First-principles data

Within r²SCAN, Li5CoSeO2 in P4/mmm is found to have an average electron effective mass of 0.41 m_e. Within LDA, Bi2 S3 in P31c ((0001)-plane biaxial strain: +1.6%) is found to have an average electron effective mass of 0.26 m_e. As measured, Bi2 S3 (Pnma) has an electron mass of 0.76 m_e (polycrystal, 3.4e+19 carriers per cm³, 295 K). InGeTe3 in P-31m was studied in rev-vdW-DF2 (remark: doubtful: the gap is so narrow that the bands may be inverted), where its average electron effective mass equals 0.11 m_e. Within r²SCAN, Al3 As3 In1 Sb1 in P3m1 is found to have an average electron effective mass of 0.12 m_e. Within HSE12s, C4OS5 in Pc is found to have an average electron effective mass of 1.46 m_e. Within PBEsol+U+SOC, Ag1 Gd1 O1 S1 in P4/nmm is found to have an average electron effective mass of 0.24 m_e. Within GGA-PBEsol, Ca1 F6 Hg1 Rb2 in Fm-3m is found to have an average electron effective mass of 0.64 m_e. Within LDA, I4 Li2 Mg1 in Cmmm is found to have an average electron effective mass of 0.40 m_e. Within LDA, Ag1 O3 V1 in R-3 is found to have an average electron effective mass of 2.26 m_e. Within optPBE-vdW, ordered GeSe0.75Te0.25 in Pm (under uniaxial strain of -1.6% in the [010] direction) (remark: doubtful) is found to have an average electron effective mass of 0.33 m_e. Within LDA, Br6 Sn1 Ti1 in Fm-3m (remark: doubtful) is found to have an average electron effective mass of 1.89 m_e. Li2 Mg1 S3 Se1 Zr1 in Pm was studied in vdW-DF-cx, where its average electron effective mass equals 0.41 m_e. Bi1 Mn2 Na3 O6 in C2 ((001)-plane biaxial strain: +2.25%) was studied in GGA-PBEsol, where its average electron effective mass equals 1.43 m_e. Within rSCAN, Ba2 Bi1 O8 Sb3 in Cm is found to have an average electron effective mass of 2.43 m_e. Within r²SCAN, Fe1 Ge2 in P42/mnm (remark: doubtful: the gap is so narrow that the bands may be inverted) is found to have an average electron effective mass of 1.09 m_e. As1 Au2 Cs2 P1 Rb2 in Pm (with the lattice vectors of Cs2Rb2Ag2PAs) was studied in r²SCAN (remark: doubtful), where its average electron effective mass equals 0.33 m_e.